First-principles data

rhombohedral Mg3Cd5Se2Te6 in R3m, No. 160, neutral vacant Cd site (Va_Cd) (site 5 of 5), 48-site supercell
functional: DFT (PBE)
computed largest eigenvalue gap in the neighborhood of the Fermi level: 1.190 eV
computed ε(lowest unoccupied) − ε(highest occupied): 0.000 eV

monoclinic MgCd2ZnS4 in Pm, No. 6, -1.2% biaxial strain in the (001) plane ({10-10} of the parent hexagonal lattice)
functional: DFT (r2SCAN)
computed largest eigenvalue gap in the neighborhood of the Fermi level: 2.309 eV
computed ε(lowest unoccupied) − ε(highest occupied): 2.309 eV

NbMoReS6, neutral vacant S site (Va_S) (next to 2 Mo and 1 Nb) in a sheet, 27-site supercell
functional: DFT (r2SCAN)
computed largest eigenvalue gap in the neighborhood of the Fermi level: 0.968 eV
computed ε(lowest unoccupied) − ε(highest occupied): 0.968 eV

triclinic YScAlN3 in P1, No. 1
functional: DFT (PBEsol)
remark: doubtful: it relaxed to a cell whose proportions differ from the given one's by over 8%
computed largest eigenvalue gap in the neighborhood of the Fermi level: 0.300 eV
computed ε(lowest unoccupied) − ε(highest occupied): 0.300 eV

ReO3-type tungsten trioxide
functional: LAK
computed largest eigenvalue gap in the neighborhood of the Fermi level: 1.168 eV
computed ε(lowest unoccupied) − ε(highest occupied): 1.168 eV
observed: WO3 (P21/c): band gap 2.6 eV (n-type)

MoSSe in Cm
functional: HSE06@PBE
computed largest eigenvalue gap in the neighborhood of the Fermi level: 1.173 eV
computed ε(lowest unoccupied) − ε(highest occupied): 1.173 eV
observed: MoSSe (P3m1): optical gap 1.78 eV (film, 1 layer, 0 K, photoluminescence of the neutral exciton)

GaAl5P6 in P1, neutral O interstitial, 48-atom cell
functional: r2SCAN0
computed largest eigenvalue gap in the neighborhood of the Fermi level: 3.387 eV
computed ε(lowest unoccupied) − ε(highest occupied): 3.387 eV

monoclinic MgZn5O6 in Cm, No. 8, In incorporated on the Zn sublattice (In_Zn) (site 1 of 5), 1 of 15 replaced
functional: DFT (r2SCAN)
computed largest eigenvalue gap in the neighborhood of the Fermi level: 1.341 eV
computed ε(lowest unoccupied) − ε(highest occupied): 0.000 eV

In3AlO6 in R3, neutral O interstitial, 40-atom cell
functional: DFT (LDA)
computed largest eigenvalue gap in the neighborhood of the Fermi level: 1.104 eV
computed ε(lowest unoccupied) − ε(highest occupied): 1.104 eV

rhombohedral In3GaO6 in R3, No. 146, neutral vacant O site (Va_O) (site 2 of 2), 40-site supercell
functional: DFT (PBEsol)
computed largest eigenvalue gap in the neighborhood of the Fermi level: 1.034 eV
computed ε(lowest unoccupied) − ε(highest occupied): 1.034 eV

tetragonal Cs2SrV4O12 in P4/mmm, No. 123, neutral vacant Cs site (Va_Cs), 38-site supercell
functional: LAK
computed largest eigenvalue gap in the neighborhood of the Fermi level: 3.006 eV
computed ε(lowest unoccupied) − ε(highest occupied): 0.000 eV

Ca2NF in R-3m
functional: HSE06@PBE
computed largest eigenvalue gap in the neighborhood of the Fermi level: 2.993 eV
computed ε(lowest unoccupied) − ε(highest occupied): 2.993 eV